DFT results

Experimentally, MgSiP2 (I-42d) has a volume of 20.65 Å³/atom (diffraction). According to LDA, chalcopyrite MgSiP2 has a volume per atom of 20.5 Å3/atom.
According to r2SCAN, TiNbAlC in P-6m2 has a volume per atom of 14.2 Å3/atom.
At the SevenNet-0 (machine-learned potential) level, Pb3SeTe2 in I4/mmm shows a volume per atom of 33.7 Å3/atom.
According to SevenNet-l3i5 (machine-learned potential), Au5Al2 in I4/mmm (under 2.5 GPa) has a volume per atom of 16.8 Å3/atom.
At the rVV10 level, CSe2 in Pa-3 shows a volume per atom of 28.9 Å3/atom.
At the vdW-DF-cx level, Sn2Ge in Fm-3m shows a volume per atom of 28.1 Å3/atom.
At the MACE-MPA-0 (machine-learned potential) level, MnRu4Pb3 in I4/mmm (ε_biax = +1.6% in the (001) plane) shows a volume per atom of 17.5 Å3/atom.
At the PET-OMat-S (machine-learned potential) level, Ti3Se4 in C2/m (uniaxial [001] strain of +1.5%) shows a volume per atom of 19.9 Å3/atom.